Calculated properties

When PrNi2As2 (I4/mmm) is calculated with r2SCAN, Reuss's bound at 300 K, the r2SCAN Reuss-averaged bulk modulus at room temperature is 115.6 GPa.

When YSe2 (No. 129) is calculated with optB86b-vdW, the net magnetic moment μ is 0.00 μB per atom.

We ran GGA-PBEsol on TaV3H4 (No. 12) and found that its cell volume per atom is 8.3 Å³/atom.

When V2Ga5 (No. 127) is calculated with r²SCAN, the ΔH_f is -0.30 eV per atom. Measurements on V2Ga5 (P4/mbm) find a formation enthalpy of -116 kJ/mol (powder, 298 K, direct synthesis calorimetry).

When ThSnI6 (No. 163) is calculated with r2SCAN+rVV10, the ΔH_f is -1.03 eV per atom.

When RhBeB (No. 31) is calculated with r²SCAN, the ρ is 6.92 g/cc, the decomposition energy (negative if stable) is 165 meV atom⁻¹, the atomisation energy per atom is 5.44 eV per atom and the N(E_F) is 0.03 per eV per atom.

When ThHg2 (P6/mmm) is calculated with r²SCAN, the net magnetic moment μ is 0.00 μB per atom.

We ran r²SCAN on Ti3N2H (No. 71) and found that its 300 K resistivity of 8-nm-wide square nanowires calculated with the r²SCAN functional is 18.8 μΩ-cm.

We ran r²SCAN on CaSnP2Se6 (No. 4) and found that its calculated minimum vertical gap between the valence and conduction bands is 2.13 eV.

When Ti3NiH (No. 131) is calculated with r²SCAN (remark: the magnetic order is undecided), the maximum local magnetic moment is 0.39 Bohr magnetons, the μ_0M_s is 0.00 T, the modulus of the electron spin polarization P(E_F) is 0.0 % and the energy by which FM order is favored over the best competing order is -3 meV per magnetic atom.

When PbSiO4 (I41/amd) is calculated with HSE, the calculated minimum vertical gap between the valence and conduction bands is 1.93 eV and the calculated E_gap with SO coupling is 1.96 eV.

We ran r²SCAN on KBi3O6 (No. 146) and found that its static ε_r is 23.2.

When BiCuO2 (R-3m) is calculated with HSE (remark: without LO-TO splitting), the ω_max(Γ) is 625 1/cm.

When Zr2GaAl5 (Immm) is calculated with GGA-PBEsol, the line resistivity at 8 nm linewidth and 300 K (square cross-section) is 26.5 μΩ-cm.

When SrRe2O8 (No. 126) (gap: own, wavelength: 589, thickness: 500) is calculated with r2SCAN with independent particles and r2SCAN's gap, at 589 nm, the refractive index at 589 nm (for photon energies below the direct gap) is 1.89 and the double refraction at 589 nm (if that is longer than the direct-gap wavelength) is 0.006.

When RbCdAs (P63/mmc) is calculated with r2SCAN+rVV10, the cell volume per atom is 31.4 Å³/atom.

When CaBeSiO4 (No. 82) is calculated with r²SCAN, the ρ is 2.92 g/cc, the decomposition energy (negative if stable) is 25 meV atom⁻¹ and the atomisation energy per atom is 6.31 eV per atom.

We ran Boltzmann equation in r2SCAN on Cs4MgBr6 (No. 167) (temperature: 300) and found that its r2SCAN direction-averaged lattice thermal conductivity κ_L at room temperature is 0.28 W/(m K), its lowest directional κ_L at room temperature (r2SCAN, phonon BTE) is 0.25 W/(m K), its max-to-min anisotropy ratio of the phonon thermal conductivity at room temperature from r²SCAN BTE calculations is 1.38, its mean phonon Γ/ω at room temperature (r2SCAN BTE) is 6.8 % and its Wigner coherence term as a fraction of the total lattice thermal conductivity at room temperature (r2SCAN, Boltzmann transport) is 38 %.

We ran r²SCAN on Au2Ga2Sn (No. 139) and found that its net magnetic moment μ is 0.00 μB per atom.

We ran r²SCAN on Th3Si4 (No. 115) and found that its ρ is 8.44 g/cc, its atomisation energy per atom is 5.88 eV per atom and its N(E_F) is 0.709 per eV per atom.

We ran r²SCAN on Ge3SeS2 (Cmc21) and found that its r2SCAN-calculated ε_inf is 9.10.

We ran r²SCAN on OsReO6 (No. 123) (remark: the magnetic order is undecided) and found that its net magnetic moment μ is 0.00 μB per atom.

We ran HSE on Ca3GeTe4 (No. 160) and found that its calculated minimum vertical gap between the valence and conduction bands is 1.49 eV.

When HgPb2P2 (No. 164) is calculated with r²SCAN, the cell volume per atom is 31.6 Å³/atom.

When ScC2O3 (P-1) is calculated with r2SCAN+rVV10, the calculated band gap is 3.02 eV.

We ran r²SCAN on ZrCuSiP (No. 129) and found that its cell volume per atom is 15.2 Å³/atom.

When CsAlTiO4 (No. 82) is calculated with HSE, the calculated minimum vertical gap between the valence and conduction bands is 6.07 eV.

When marcasite-type FeSe2 (Pnnm) is calculated with r²SCAN, the cell volume per atom is 16.4 Å³/atom. As measured, it has a volume of 16.51 Å³/atom (148 K, diffraction).

We ran r2SCAN+rVV10 on CsHgScSe3 (No. 62) and found that its static ε_r is 18.0.

When RbNaNb2S4 (No. 164) is calculated with r²SCAN, the cell volume per atom is 19.5 Å³/atom.

When ZnCN2 (No. 122) is calculated with r2SCAN+rVV10, the lowest optical phonon frequency ω_opt(Γ) is 55 1/cm, the ω_max(Γ) with LO–TO splitting is 2238 1/cm and the mean infrared-active phonon frequency is 224 1/cm.

We ran GGA-PBE on LaYTe (No. 139) and found that its calculated band gap is 0.00 eV.